Computed values

* Cd5OSe4 [I-4m2, #119], keeping the Cd5OS4 lattice: mTASK calculated energy band gap 1.88 eV
* C3H12AlN [R3m, #160], (11-20) biaxial strain, ε = +2.4%: r2SCAN+D3(BJ) calculated energy band gap 5.80 eV
* NbPSe [P4/nmm, #129]: LDA calculated energy band gap 0.00 eV
* Cd2SnGeAs2Sb2 [P1, #1], keeping the Cd2SnPbAs2Sb2 lattice: r2SCAN calculated energy band gap 0.00 eV
* Ta2RuPt [Cmmm, #65]: LDA calculated energy band gap 0.00 eV
* CsKTi2O12I2 [C2, #5]: PBEsol calculated energy band gap 1.90 eV
* Sc6Co3AsP2 [C2], at 7.5 GPa: HSE06 calculated energy band gap 0.00 eV
* Sn3Pb2Si3 [P3m1], at 4 GPa: MS2 calculated energy band gap 0.00 eV
* Ti2PdAgGa4 [Amm2, #38]: MGGAC calculated energy band gap 0.00 eV
* Ba2In2O5 [P2_1/c, #14]: r2SCAN calculated energy band gap 2.42 eV; vs measured: Ba2In2O5 (Ima2): optical gap 2.94 eV (at an unstated temperature, by diffuse reflectance spectroscopy, on a polycrystal)
* CdHfSiO5 [C2/c]: SCAN0 calculated energy band gap 5.54 eV
* MgGeZn2O4 [I-42m, #121]: r2SCAN calculated energy band gap 1.50 eV